Calculated properties

ordered Mg₀.₂₅Zn₀.₇₅O [I-42m, No. 121], +3% biaxial strain in the (100) plane, other dimensions held by HSE06@PBE -> calculated smallest direct gap 2.757 eV; vs experiment: Mg0.25Zn0.75O (alloy, wurtzite, P63mc): band gap = 3.8 eV (film, 300 K, optical absorption)
ordered Si₀.₅Ge₂.₅N₄ [Pm, No. 6], +0.5% biaxial strain in the (001) plane by HSE06@PBE -> calculated smallest direct gap 4.067 eV
Ca2Ta2O7 [Fd-3m] by HSE06@PBE -> calculated smallest direct gap 4.236 eV
Ge₂BiAsTe₅ [P3m1, No. 156], on the lattice of Ge2SbAsTe5 by HSEsol (remark: doubtful: the step to a band edge, which was taken from another method's bands, may not hold here) -> calculated smallest direct gap 0.556 eV